Crystal, Space group, Case, Theory, Calculated band gap [eV], experiment
CoCu4, -, "(0001) thin film, parent-cubic {111} orientation, thickness of about 10 Å, with replacement of the outermost copper by ruthenium", PBEsol+DMFT, 0.00, -
CaHfNi2, P4/mmm, -, hybrid DFT (HSE06), 0.00, -
Y2ZnIn, No. 123, -, DFT (r2SCAN), 0.00, -
Gd2S3-type scandium oxide(100) surface, -, 8.4-Å-thick slab, DFT (r2SCAN), 3.24, "bulk Sc2O3 (cubic, Ia-3): band gap 6.0 eV"
Zr4CrZn3(110) surface, No. 123, 11.6-Å-thick slab, hybrid DFT (HSE06), 0.00, -
Ga2SeTe2(010) surface, No. 9, 7.0-Å-thick slab, DFT-PBEsol, 0.76, "bulk Ga2SeTe2 (defect zincblende, vacancies without long-range order, F-43m): band gap 1.27 eV (optical transmission and reflectance)"
Ge3Si2(001) surface, No. 141, "H-passivated thin film, t = 20.9 Å", DFT (LDA), 0.67, "Si0.4Ge0.6 (alloy, amorphous): optical gap 1.41 eV (film, hydrogenated alloy)"
Ba8Ga3FeSe4, Cm, -, DFT-PBEsol, 0.00, -
Sr4SiGe3F4, Pm, -, DFT-PBEsol, 0.71, -
Sc2ZrZn, -, "(110) film, about 9 Å thick (on the ordered crystal's own axes), with Y for the outermost Sc", DFT (r2SCAN), 0.00, -
MgSnSi2O6, C2/c, -, hybrid DFT (HSE06), 4.25, -
Sr2Sb, I4/mmm, "(100) surface, 7.4 Å film", HSE03, 0.00, -
Ba2Pt6SiAs, No. 166, -, HISS, 0.00, -
Mn2Co4Ga2C(101) surface, No. 139, 4.2-Å-thick slab, hybrid DFT (HSE06), 0.00, -
AgTeI, C2/m, "(010) surface, 4.2 Å film", hybrid DFT (HSE06), 0.73, -
Hf3TiSe8, No. 10, -, HSEsol, 0.66, -